According to r2SCANh, cubic ScN has a calculated max. energy gap near EF of 0.935 eV and a calculated HOMO-LUMO energy gap ΔEHL of 0.935 eV. Experiment gives it a band gap of 0.9 eV. According to GGA-PBE, Mg substituting for Ga in zinc-blende GaP in F-43m (1 in 16) has a calculated max. energy gap near EF of 1.521 eV and a calculated HOMO-LUMO energy gap ΔEHL of 0.000 eV. In the lab, GaP (F-43m) shows a band gap of 2.2 eV (p-type). According to GGA-PBE, lanthanum at the iron position in rhombohedral BiFeO3 in R3c (sublattice concentration 1/6) (remark: doubtful) has a calculated max. energy gap near EF of 1.046 eV and a calculated HOMO-LUMO energy gap ΔEHL of 1.046 eV. At the r²SCAN level, cubic Rb2KFeF6 shows a calculated max. energy gap near EF of 2.820 eV and a calculated HOMO-LUMO energy gap ΔEHL of 2.820 eV. At the HSE06@PBE level, SnSSe in P3m1 shows a calculated max. energy gap near EF of 1.434 eV and a calculated HOMO-LUMO energy gap ΔEHL of 1.434 eV. In experiments on SnSSe (alloy, P-3m1), the band gap is 1.59 eV (nanostructure, diffuse reflectance). According to HSE06@PBE, tellurium at the sulfur position (site 5 of 6) in MgZn2S3 in P3m1 (sublattice concentration 1/24) has a calculated max. energy gap near EF of 2.803 eV and a calculated HOMO-LUMO energy gap ΔEHL of 2.803 eV. At the GGA-PBE level, ordered ZnS0.875Se0.125 in P3m1 shows a calculated max. energy gap near EF of 1.814 eV and a calculated HOMO-LUMO energy gap ΔEHL of 1.814 eV. At the GGA-PBEsol level, a neutral scandium-on-yttrium antisite (site 2 of 2) in Y2ScAlO6 in R3 (40-atom supercell) shows a calculated max. energy gap near EF of 4.487 eV and a calculated HOMO-LUMO energy gap ΔEHL of 4.487 eV. According to AM05, a neutral lithium interstitial in ThHf2O6 in P-31m (27-atom supercell) has a calculated max. energy gap near EF of 4.482 eV and a calculated HOMO-LUMO energy gap ΔEHL of 0.000 eV. According to HSE06@PBE, La2Si3O9 in P6_3/m has a calculated max. energy gap near EF of 6.812 eV and a calculated HOMO-LUMO energy gap ΔEHL of 6.812 eV. At the PBE+D3 level, a neutral silicon-on-germanium antisite in GeSi2N4 in Cc (28-atom supercell) shows a calculated max. energy gap near EF of 3.273 eV and a calculated HOMO-LUMO energy gap ΔEHL of 3.273 eV. At the HSE06@PBE level, a neutral Te vacancy in 2H-MoTe2 in P63/mmc (24-atom cell) shows a calculated max. energy gap near EF of 0.607 eV and a calculated HOMO-LUMO energy gap ΔEHL of 0.607 eV. In the lab, undoped MoTe2 (2H, P63/mmc) shows a band gap of 1.0 eV (bulk, indirect). According to PBE0, a neutral missing oxygen atom in GaAlO3 in R3c (40-atom supercell) has a calculated max. energy gap near EF of 4.974 eV and a calculated HOMO-LUMO energy gap ΔEHL of 4.974 eV. In the lab, GaAlO3 (alloy, R-3c) shows a band gap of 6.45 eV (film, XPS energy-loss onset). According to RPBE, a neutral missing oxygen atom (next to 2 Hf) in Pb2HfTiO6 in Pm (30-atom supercell) has a calculated max. energy gap near EF of 1.388 eV and a calculated HOMO-LUMO energy gap ΔEHL of 0.745 eV. According to HSE, SiO2 in P21 has a calculated max. energy gap near EF of 7.402 eV and a calculated HOMO-LUMO energy gap ΔEHL of 7.402 eV. In the lab, SiO2 (amorphous, fused silica) shows a band gap of 9.0 eV (298 K). According to GGA-PBE, indium at the gallium position (site 1 of 3) in Ga3Al3P2As4 in P3m1 (sublattice concentration 1/9) has a calculated max. energy gap near EF of 0.965 eV and a calculated HOMO-LUMO energy gap ΔEHL of 0.965 eV.